crystal; space group; system; method; E_form [eV/atom]; lab value
ScAl3; I4/mmm; -; r²SCAN; -0.43; ScAl3 (L12 ordered cubic, Pm-3m): formation enthalpy -174 kJ/mol (300 K)
antiperovskite Mn3RhN; Pm-3m; -; r²SCAN; -0.51; -
Pb2Bi2HgSe5; R-3m, no. 166; -; r²SCAN; -0.46; -
KSbCl6; C2/c, no. 15; -; r2SCAN+rVV10; -1.34; -
LiGa2; P4/nmm, no. 129; -; r²SCAN; -0.18; -
tetragonal scheelite BiVO4; I41/a; no spin; r2SCAN+rVV10; -2.17; -
SrPd2Ag3; Imm2, no. 44; -; r²SCAN; -0.30; -
MgAl2Te4; I-4, no. 82; -; r2SCAN+rVV10; -0.69; -
SrCaCu2Sb4; P4mm, no. 99; -; r2SCAN+rVV10; -0.58; -
LaY; R-3m; -; PBEsol; 0.00; -
ZrTi2Ta; C2/m, no. 12; -; r²SCAN; 0.17; -
CsCuHfTe3; Cmcm; -; r2SCAN+rVV10; -0.93; -